Calculated properties

compound, space group, case, functional, remark, result, lab value
tetragonal HfPt2Si2, "I4/mmm, no. 139", -, DFT-r2SCAN, -, softest optical mode frequency at q = 0 (negative if unstable) -72.49 1/cm, -
RbCsCd2As2, P-3m1, on the lattice of RbCsZn2As2, SevenNet-l3i5 (machine-learned potential), -, softest optical mode frequency at q = 0 (negative if unstable) -34.41 1/cm, -
monoclinic Ge2SSe3, "Cm, no. 8", -3.6% biaxial (001) strain at constant perpendicular cell length, rVV10, -, softest optical mode frequency at q = 0 (negative if unstable) 67.01 1/cm, -
hexagonal TiRuAs, "P-62m, no. 189", -, PET-OMat-S (machine-learned potential), -, softest optical mode frequency at q = 0 (negative if unstable) -31.81 1/cm, -
cubic Mg2C, "Fm-3m, no. 225", +3% biaxial strain parallel to (001), DFT-PBEsol, -, softest optical mode frequency at q = 0 (negative if unstable) 333.9 1/cm, -
A15 V3Ir, "Pm-3n, no. 223", +3.6% biaxial (111) strain at constant perpendicular cell length, DFT-PBEsol, -, softest optical mode frequency at q = 0 (negative if unstable) 123.0 1/cm, -
tetragonal Pt3Pd, "I4/mmm, no. 139", -1.5% biaxial strain parallel to (001), PET-OMAD-S (machine-learned potential), -, softest optical mode frequency at q = 0 (negative if unstable) 102.2 1/cm, -
InAlPSb, R3m, -1.2% uniaxial strain along [1-100], MACE-MPA-0 (machine-learned potential), -, softest optical mode frequency at q = 0 (negative if unstable) 31.47 1/cm, -
MgIrZn2, I4/mmm, -, PET-MAD-S 1.6 (machine-learned potential), -, softest optical mode frequency at q = 0 (negative if unstable) 124.7 1/cm, -
2H delafossite AgAlO2, -, +0.75% biaxial strain parallel to (11-20), r2SCAN+D3(BJ), -, softest optical mode frequency at q = 0 (negative if unstable) 49.56 1/cm; average electronic part of the relative permittivity 5.337; n_∞ (orientational average) 2.310, -
monoclinic SeOF2, "P21/m, no. 11", -, rVV10, -, softest optical mode frequency at q = 0 (negative if unstable) 58.24 1/cm, -
tetragonal TiNbCN, "P4mm, no. 99", -, DFT-PBEsol, -, softest optical mode frequency at q = 0 (negative if unstable) 142.7 1/cm, -
Sn5Ge4Pb3, P3m1, -, PET-OMAD-S (machine-learned potential), -, softest optical mode frequency at q = 0 (negative if unstable) 15.75 1/cm, -
3R-MoS2, R3m, +2% uniaxial strain along [0001], r2SCAN+D3(BJ), -, softest optical mode frequency at q = 0 (negative if unstable) 287.9 1/cm; direction-averaged lattice contribution to the thermal conductivity at 300 K 68.45 W m⁻¹ K⁻¹; lattice thermal conductivity perpendicular to the c axis at 300 K 101.6 W m⁻¹ K⁻¹; κ_L along the c axis at 300 K 2.121 W m⁻¹ K⁻¹; Tr(κ_L)/3 at 300 K with zero isotopic mass variance 80.85 W m⁻¹ K⁻¹, "unstrained MoS2 (P63/mmc): thermal conductivity 50 W/(m K) (multilayer, approximate), thermal conductivity 52 W/(m K) (in the basal plane, 298 K, few-layer, laser-power-dependent Raman), thermal conductivity 4.75 W/(m K) (along c, 295 K, time-domain thermoreflectance)"
rhombohedral Sc2GeC, "R3m, no. 160", -, DFT-PBEsol, -, softest optical mode frequency at q = 0 (negative if unstable) 103.1 1/cm, -
tetragonal HfZrMoCu, "P4mm, no. 99", -, SevenNet-0 (machine-learned potential), doubtful: it relaxed to a cell whose proportions differ from the given one's by over 8%, softest optical mode frequency at q = 0 (negative if unstable) 68.14 1/cm, -
monoclinic Ag3SiF7, "Cm, no. 8", -, DFT-PBEsol, -, softest optical mode frequency at q = 0 (negative if unstable) 33.53 1/cm, -
YGaSi2, P4/mmm, -, MACE-MPA-0 (machine-learned potential), -, softest optical mode frequency at q = 0 (negative if unstable) -149.4 1/cm, -
ZnInAsTe, R3m, -, DFT-PBEsol, -, softest optical mode frequency at q = 0 (negative if unstable) 39.73 1/cm, -
orthorhombic ScNi5, "Cmmm, no. 65", -, MACE-MPA-0 (machine-learned potential), -, softest optical mode frequency at q = 0 (negative if unstable) 129.4 1/cm, -
Au2AgZn, P4/mmm, at 3 GPa, DFT-PBEsol, -, softest optical mode frequency at q = 0 (negative if unstable) 69.78 1/cm, -
Ni2AuSn, Fm-3m, -, DFT-HSE06, -, softest optical mode frequency at q = 0 (negative if unstable) 133.4 1/cm, -
orthorhombic Nb5Ni, "Cmmm, no. 65", at 20 gigapascals, PET-MAD-S 1.6 (machine-learned potential), -, softest optical mode frequency at q = 0 (negative if unstable) 126.7 1/cm, -
Sc2SnO5, Cmc21, -, rigid-ion Morse (force field), -, softest optical mode frequency at q = 0 (negative if unstable) 71.67 1/cm, -
scheelite-type YVO4, -, -, PET-OMAD-S (machine-learned potential), -, softest optical mode frequency at q = 0 (negative if unstable) 149.4 1/cm, -
tetragonal Cs2MgSiS4, "I-42m, no. 121", -, PET-OMAD-S (machine-learned potential), -, softest optical mode frequency at q = 0 (negative if unstable) 36.26 1/cm, -
rhombohedral Sn2Ge3, "R3m, no. 160", -, DFT-r2SCAN, "metallic, and in good metals electrons carry most of the heat; the lattice part leaves out scattering by electrons, so may be too high", softest optical mode frequency at q = 0 (negative if unstable) 35.50 1/cm; direction-averaged lattice contribution to the thermal conductivity at 300 K 21.52 W m⁻¹ K⁻¹; lattice thermal conductivity perpendicular to the c axis at 300 K 23.87 W m⁻¹ K⁻¹; Tr(κ_L)/3 at 300 K with zero isotopic mass variance 23.29 W m⁻¹ K⁻¹, -
rhombohedral Ga3AlPAs3, "R3m, no. 160", +2.4% biaxial strain parallel to (11-20), DFT-PBEsol, -, softest optical mode frequency at q = 0 (negative if unstable) 50.13 1/cm, -
In2Al3AsSb4, R3m, -, PET-OMAD-S (machine-learned potential), -, softest optical mode frequency at q = 0 (negative if unstable) 28.67 1/cm, -
rhombohedral Cd2Pb2SnS5, "R3m, no. 160", -, PET-OMat-S+D3(BJ) (machine-learned potential), -, softest optical mode frequency at q = 0 (negative if unstable) 36.79 1/cm, -
Ti6Sc2O, P-3m1, -, DFT-r2SCAN, -, softest optical mode frequency at q = 0 (negative if unstable) 130.8 1/cm, -
tetragonal Ag2GaBS4, "I-4, no. 82", -, DFT-PBEsol, -, softest optical mode frequency at q = 0 (negative if unstable) 33.05 1/cm; average electronic part of the relative permittivity 7.854; direction-averaged lattice contribution to the thermal conductivity at 300 K 1.206 W m⁻¹ K⁻¹; lattice thermal conductivity perpendicular to the c axis at 300 K 1.278 W m⁻¹ K⁻¹; Tr(κ_L)/3 at 300 K with zero isotopic mass variance 1.216 W m⁻¹ K⁻¹; n_∞ (orientational average) 2.803, -